DFT results

| Compound | Space group | Method | V/N [Å3/atom] | experiment |
|---|---|---|---|---|
| ordered Bi₂Te₂.₅S₀.₅ | R-3m | rev-vdW-DF2 | 33.3 | - |
| HfTiN | Cmmm | DFT (r2SCAN) | 13.8 | - |
| Re₃Os₁₃ | Amm2 | DFT (r2SCAN) | 14.2 | - |
| Cs3CoBr5 | I4/mcm | r2SCAN+U | 39.7 | volume = 37.39 Å³/atom (diffraction) |